Crystal & Symmetry & System & Method & Remark & Result & measured \\
\hline
ScIn2AlO6 & R3 & uniaxial [0001] strain of +2%, laterally clamped & RPBE & doubtful & directional harmonic mean hole mass ⟨1/mh*⟩⁻¹ 2.225 m_0 & - \\
BN & P-6m2 & +1% biaxial strain in the (0001) plane & rev-vdW-DF2 & doubtful: the result may have an error that comes from the set-up or the analysis & electron effective mass m* 0.86 m_0 & - \\
NbMo3N4 & P-6m2 & - & r2SCAN meta-GGA & - & computed electronic band gap 0.00 eV & - \\
ordered Zn2Ge0.5Si0.5O4 & I-4 & -1% strain applied along the [110] axis & rigid-ion Morse (force field) & - & ΔE vs. the undeformed cell 0.334 meV/atom; uniaxial stress (tension positive) -0.898 GPa & - \\
ordered Hf0.5Ti0.5O2 & P-4m2 & pressure: 9 GPa & DFT-LDA & - & electron effective mass m* 0.91 m_0 & - \\
K4SrSe2I2 & P4/mmm & - & DFT (PBEsol) & - & ρ_calc 2.671 g/cm3; nearest-neighbor distance averaged over all atoms 3.183 angstrom; unit-cell parameter a 5.879 angstrom; unit-cell edge length c 11.79 angstrom; average nearest-neighbor distance at the 2-coordinate K site 3.058 angstrom & - \\
ordered Cd0.1Zn0.9 & Amm2 & -0.75% isotropic strain within the (001) plane & SevenNet-0 (machine-learned potential) & doubtful: it relaxed to a cell whose proportions differ from the given one's by over 8% & ΔE vs. the undeformed cell 0.243 meV/atom; avg. in-plane stress (+ = tension) -0.337 GPa & - \\
Ca2ZrTiO6 & P4/mmm & - & DFT (PBE) & - & unit-cell parameter a 4.035 angstrom; unit-cell edge length c 8.002 angstrom; ρ_calc 4.018 g/cm3; nearest-neighbor distance averaged over all atoms 2.126 angstrom; minimum distance from Ti to its nearest neighbors 1.902 angstrom; distance from Ti to its farthest first-shell neighbor 2.017 angstrom & - \\
MnNiZn2Te4 & Pmm2 & -2% isotropic strain within the (001) plane & DFT (PBEsol) & doubtful: the k-mesh, or the interpolation on it, may be too coarse & magnetization M 0.42 μ_B/atom & - \\
8H-SiC & - & - & DFT (PBE) & - & electron effective mass m* 0.38 m_0 & SiC (phase not stated): electron mass = 0.6 m_e \\
matlockite (PbFCl) & P4/nmm & - & vdW-DF2 & - & lowest zone-center optical phonon frequency (negative if imaginary) 43.29 cm^-1 & - \\
D022 ZrAl3 & I4/mmm & - & DFT (PBE) & - & formation enthalpy -0.47 eV/atom & ZrAl3 (D023 tetragonal (tI16), I4/mmm): formation enthalpy = -206.4 kJ/mol (298 K, solution calorimetry in liquid Al) \\
ordered CdSe0.25Te0.75 & Pmm2 & (100) in-plane biaxial strain of -4.5%, no out-of-plane cell relaxation & r2SCAN meta-GGA & doubtful & ΔE vs. the undeformed cell 47.75 meV/atom & - \\
Ti2Ru4IrAl3 & P4mm & -2.4% isotropic strain within the (001) plane & DFT (PBEsol) & - & unit-cell parameter a 2.943 angstrom; unit-cell edge length c 15.26 angstrom; ρ_calc 9.712 g/cm3; nearest-neighbor distance averaged over all atoms 2.562 angstrom; minimum distance from Ru to its nearest neighbors 2.538 angstrom; distance from Ru to its farthest first-shell neighbor 2.600 angstrom & - \\
PdNi3Ge4 & Pm & - & DFT (PBE) & - & formation enthalpy -0.27 eV/atom & - \\
ordered Ba0.5Sr0.5HfO3 & P4/mmm & (110) in-plane biaxial strain of +1.6%, no out-of-plane cell relaxation & DFT (PBEsol) & - & ΔE vs. the undeformed cell 8.477 meV/atom; avg. in-plane stress (+ = tension) 6.139 GPa & - \\
ordered SrHf0.5Ti0.5O3 & P4/mmm & pressure: 4 GPa & DFT (PBEsol) & - & unit-cell parameter a 5.614 angstrom; unit-cell edge length c 4.004 angstrom; ρ_calc 6.547 g/cm3; nearest-neighbor distance averaged over all atoms 2.125 angstrom; minimum distance from Sr to its nearest neighbors 2.807 angstrom; distance from Sr to its farthest first-shell neighbor 2.820 angstrom & - \\
BaGeF6 & R-3m & +0.8% isotropic strain within the (0001) plane & WC & - & average volume per atom 14.0 Å3/atom & unstrained BaGeF6 (R-3m): volume = 13.63 Å³/atom (diffraction) \\
Cs2BiAsO4 & C2 & - & DFT (PBE) & - & computed smallest valence-to-conduction band gap at the same k-point 2.398 eV & - \\
In2YAl3N6 & Cm & - & DFT (PBE) & - & computed smallest valence-to-conduction band gap at the same k-point 1.624 eV & - \\
WMo2ReS8 & P3m1 & +0.75% biaxial strain in the (0001) plane & PBE+D3(BJ) & - & average DOS within approximately ±0.4 eV of the Fermi level 0.261 states/eV per atom; spin polarisation in the vicinity of the Fermi level 15.00 %; largest local spin magnetic moment μ_spin 0.328 μ_B; ΔE vs. the undeformed cell 0.664 meV/atom; avg. in-plane stress (+ = tension) 1.394 GPa & - \\
Fe8CuNi3 & P-3m1 & - & DFT (PBEsol) & - & ρ_calc 8.591 g/cm3; nearest-neighbor distance averaged over all atoms 2.481 angstrom; unit-cell parameter a 2.482 angstrom; unit-cell edge length c 24.86 angstrom; average nearest-neighbor distance at the 12-coordinate Cu site 2.516 angstrom & - \\
hexagonal CdTe & P63mc & - & DFT (PBEsol) & - & lowest zone-center optical phonon frequency (negative if imaginary) 27.47 cm^-1 & - \\
InSc3O6 & Pm & pressure: 4 GPa & rev-vdW-DF2 & - & electron effective mass m* 0.54 m_0 & - \\
ordered Sc0.4Ga0.4Al0.2N & C2/m & constrained to the Sc2In2AlN5 lattice & r2SCAN meta-GGA & - & nearest-neighbor distance averaged over all atoms 2.116 angstrom; average nearest-neighbor distance at the 6-coordinate Ga site 2.251 angstrom & - \\
Zr2Br5Cl3 & P1 & +2.4% biaxial strain in the (010) plane & DFT (PBEsol) & - & computed electronic band gap 2.77 eV & - \\
CsPbCl2Br perovskite & P4/mmm & - & rSCAN & - & formation enthalpy -1.68 eV/atom & - \\
ordered Sn0.5Ge0.5O2 & Cmmm & - & DFT (PBE) & - & modulus of rigidity (Hill average) 93.09 GPa; Hill-averaged Young's modulus 236.8 GPa; ν (Hill average) 0.272; polycrystalline longitudinal elastic wave velocity vl 6.901 km s⁻¹; speed of sound (shear waves, polycrystal) 3.861 km s⁻¹ & - \\
CuSnO2 & - & sheet, +0.8% biaxial strain in its plane & DFT (PBEsol) & - & nearest-neighbor distance averaged over all atoms 2.010 angstrom; z_max − z_min of the atomic positions 1.496 angstrom; minimum distance from O to its nearest neighbors 1.933 angstrom; distance from O to its farthest first-shell neighbor 1.933 angstrom & - \\
MgNbOs2C4 & P4mm & - & DFT (PBE) & - & ρ_calc 9.457 g/cm3; nearest-neighbor distance averaged over all atoms 1.760 angstrom; unit-cell parameter a 3.622 angstrom; unit-cell edge length c 7.306 angstrom; average first-shell bond length around the Nb site 1.897 angstrom & - \\
phenacite-type Ge3N4 & - & - & r2SCAN meta-GGA & - & static dielectric constant 9.3 & Ge3N4 (phase not stated): static permittivity = 6.5 (film) \\
wurtzite ZnS & P63mc & -1.5% uniaxial strain along [1-100] & PET-OMAD-S (machine-learned potential) & - & average volume per atom 19.1 Å3/atom & unstrained ZnS (P63mc): volume = 19.81 Å³/atom (diffraction) \\